Computed values

When cubic perovskite O$_{3}$SrZr (at 7.5 gigapascals) is calculated with LDA, the volume per atom is 13.3 Å³ per atom. Experiment gives O3SrZr (Pnma) at ambient pressure a volume of 13.79 Å³/atom (diffraction).
When BiNb2Ge2Sb (P4mm) (+0.8% biaxial strain in the (100) plane) is calculated with PBEsol, the volume per atom is 19.5 Å³ per atom.
When CCrTaV (P$\bar{3}$m1) (at 12 gigapascals) is calculated with LDA, the volume per atom is 11.3 Å³ per atom.
We ran PBE+D3(BJ) on ordered AuBr$_{0.5}$I$_{0.5}$ (Amm2) and found that its volume per atom is 28.0 Å³ per atom.
When SnGeSi14 (P-42m) is calculated with GFN1-xTB (tight binding), the volume per atom is 22.6 Å³ per atom.
We ran LDA on SrLa2HfO6 (P21/c) and found that its volume per atom is 14.6 Å³ per atom.
We ran PBE on monoclinic HfO$_{2}$ (P2$_{1}$/c) (uniaxial [010] strain of +2.4%) and found that its volume per atom is 11.9 Å³ per atom. In experiments on unstrained HfO2 (P21/c), the volume is 11.53 Å³/atom (diffraction).
We ran PBE on Ba$_{2}$FeNbO$_{6}$ (P4/mmm) (remark: not the ground state) and found that its volume per atom is 13.8 Å³ per atom.
We ran MACE-MPA-0 (machine-learned potential) on ordered Ta$_{1.5}$Nb$_{1.5}$Al$_{2}$ (Amm2) and found that its volume per atom is 17.1 Å³ per atom.
When GeO$_{7}$Sc$_{2}$Si (Cm) (-1.6% isotropic strain within the (001) plane) is calculated with PBEsol, the volume per atom is 11.7 Å³ per atom.
We ran PBE on La6ZnInC2 (P4/mmm) and found that its volume per atom is 28.7 Å³ per atom.
When Au$_{3}$F$_{6}$Li$_{2}$ (C2/m) is calculated with optB88-vdW (remark: doubtful: it relaxed to a cell whose proportions differ from the given one's by over 8%), the volume per atom is 13.0 Å³ per atom.